DFT results

HLE16 run on 1T-TiS2 in P-3m1, Br substituting for S, 12.5% Br finished: calculated largest Eg near the Fermi energy = 0.436 eV, calculated gap between the highest occupied and lowest unoccupied levels = 0.000 eV; vs experimental value: TiS2 (P-3m1): band gap = 0.3 eV (give or take 0.1, an indirect gap, at an unstated temperature, by angle-resolved photoemission, on a nearly stoichiometric sample)
PBEsol run on CsPO2H2 in Pnma, No. 62, nitrogen incorporated on the phosphorus sublattice (NP), 1 out of 8 finished: calculated largest Eg near the Fermi energy = 3.868 eV, calculated gap between the highest occupied and lowest unoccupied levels = 3.868 eV
DD-r2SCANH run on MgBi2O4 in C2/m, No. 12 finished: calculated largest Eg near the Fermi energy = 4.026 eV, calculated gap between the highest occupied and lowest unoccupied levels = 4.026 eV
PBEsol run on Sn2HfF8, lead incorporated on the tin sublattice (PbSn) in a sheet, 1 out of 8 finished: calculated largest Eg near the Fermi energy = 4.606 eV, calculated gap between the highest occupied and lowest unoccupied levels = 4.606 eV
DD-r2SCANH run on Cu2SnCl6 in R3, No. 146, iodine incorporated on the chlorine sublattice (ICl) (site 2 of 2), 1 out of 24 (remark: doubtful) finished: calculated largest Eg near the Fermi energy = 2.732 eV
HSE06 run on Cd3Hg2Zn2S7 in Cm, No. 8, bismuth incorporated on the mercury sublattice (BiHg) (site 1 of 2), 1 out of 6 finished: calculated largest Eg near the Fermi energy = 1.442 eV, calculated gap between the highest occupied and lowest unoccupied levels = 0.000 eV
HSE06 run on Mg2HgZnTe4 in Pm, No. 6 finished: calculated largest Eg near the Fermi energy = 1.474 eV, calculated gap between the highest occupied and lowest unoccupied levels = 1.474 eV
HSE06 run on Ag3NO3Se in R3c, No. 161, bismuth incorporated on the silver sublattice (BiAg), 1 out of 12 finished: calculated largest Eg near the Fermi energy = 1.160 eV, calculated gap between the highest occupied and lowest unoccupied levels = 0.838 eV